DFT results

formula; symmetry; theory; result; observed
CdI2-type HfSe2; -; GW (G0W0@PBE); computed smallest direct gap 2.118 eV; smallest direct gap = 2.02 eV (1T, reflectivity)
1T-NiTe2; -; DFT-LDA; volume 21.8 Å³/atom; volume = 22.94 Å³/atom (diffraction)
YScSi2O7; C2; GGA-PBEsol; "lattice constant a 6.694 Å; lattice constant b 8.669 Å; lattice constant c 4.703 Å; density 3.753 g/cm³; mean distance to the nearest neighbour 1.736 Å; β of the conventional cell 101.6 °"; -
MgCdPb2O4; Pm, monoclinic; GGA-PBE; "shortest distance from O to its first shell of neighbours 1.941 Å; longest distance from O to its first shell of neighbours 2.355 Å"; -